DFT results

Experiment gives GaAs (F-43m) a volume of 22.59 Å³/atom (diffraction). With r2SCAN, we obtain for GaAs (P63/mmc) a volume per atom of 19.1 Å³/atom.

With PBE, we obtain for ordered Sn0.5Ge0.25Si0.25 (Pmm2) (uniaxially strained by -1.5% along [100]) a volume per atom of 28.5 Å³/atom.

Calculations on GaAl6N7 (R3m) ((0001) plane strained biaxially by -1.5%) with PET-OMAD-S+D3(BJ) (machine-learned potential) yield a volume per atom of 10.2 Å³/atom.

Calculations on Na3Ag2 (P4/mmm) with PBEsol yield a volume per atom of 24.0 Å³/atom.

As measured, Zn (P63/mmc) has a volume of 15.21 Å³/atom (diffraction). Calculations on hcp Zn (P63/mmc) with PET-OMat-S (machine-learned potential) yield a volume per atom of 15.1 Å³/atom.

Calculations on CoNiO2 (R-3m) (-2.4% biaxial strain in the (11-20) plane) with rigid-ion Morse (force field) yield a volume per atom of 9.1 Å³/atom.

As measured, unstrained Cu3AsS4 (Pmn21) has a volume of 18.27 Å³/atom (diffraction). With PET-OMat-S (machine-learned potential), we obtain for Cu3AsS4 (Pmn21) (-1% biaxial strain in the (001) plane) a volume per atom of 18.3 Å³/atom.

With GFN1-xTB (tight binding), we obtain for ordered Si1.5Ge0.5C (Cmc21) (at 8 gigapascals) a volume per atom of 13.4 Å³/atom.

When CoP (Pnma) is measured, the volume is 11.66 Å³/atom (diffraction). With PET-OMat-S (machine-learned potential), we obtain for MnP-type CoP a volume per atom of 11.5 Å³/atom.

With LAK, we obtain for Pd3Si2 (P-6m2) (remark: doubtful: it relaxed to a cell whose proportions differ from the given one's by over 8%) a volume per atom of 16.3 Å³/atom.

With bond-order (force field), we obtain for ordered Cd0.5Zn0.5Te (P3m1) (uniaxially strained by -3% along [11-20]) a volume per atom of 30.3 Å³/atom.

With PBE, we obtain for Ti3CN2 (P-3m1) ((11-20) plane strained biaxially by +0.5%) a volume per atom of 9.8 Å³/atom.

Calculations on K2Fe5Sn3 (I4/mmm) with PBE yield a volume per atom of 22.3 Å³/atom.

Calculations on Zn2PH (P-6m2) with SevenNet-l3i5 (machine-learned potential) yield a volume per atom of 16.7 Å³/atom.

Calculations on ScGaAs2 (R-3m) with PW91 yield a volume per atom of 20.7 Å³/atom.

Calculations on BiS2 (C2/m) (+1.6% uniaxial strain along [100]) with MACE-MPA-0+D3(BJ) (machine-learned potential) yield a volume per atom of 23.2 Å³/atom.

With PBE, we obtain for CoSn2Si (Cmce) a volume per atom of 18.5 Å³/atom.

With PBEsol, we obtain for NbWCo4 (F-43m) (uniaxially strained by -1.5% along [001]) a volume per atom of 11.8 Å³/atom.

Calculations on Hf3Si3N8 (R-3m) with PET-OMat-S+D3(BJ) (machine-learned potential) yield a volume per atom of 10.7 Å³/atom.

Calculations on AlB3N4 (Imm2) (at 0.5 GPa) with GFN1-xTB (tight binding) (remark: doubtful: it relaxed to a cell whose proportions differ from the given one's by over 8%) yield a volume per atom of 11.1 Å³/atom.

As measured, ZnTe (F-43m) has a volume of 28.22 Å³/atom (diffraction). Calculations on rock-salt ZnTe (Fm-3m) with PBEsol yield a volume per atom of 22.7 Å³/atom.

Calculations on Ag2Cu3Al3 (C2/m) (at 2 gigapascals) with PET-OMat-S (machine-learned potential) yield a volume per atom of 14.4 Å³/atom.

Calculations on Ag6InSn (P4/mmm) ((001) plane strained biaxially by +1%) with PET-OMat-S (machine-learned potential) yield a volume per atom of 19.3 Å³/atom.

Calculations on InGaScAlO6 (Cm) (-1.2% biaxial strain in the (001) plane) with MACE-MPA-0 (machine-learned potential) yield a volume per atom of 12.0 Å³/atom.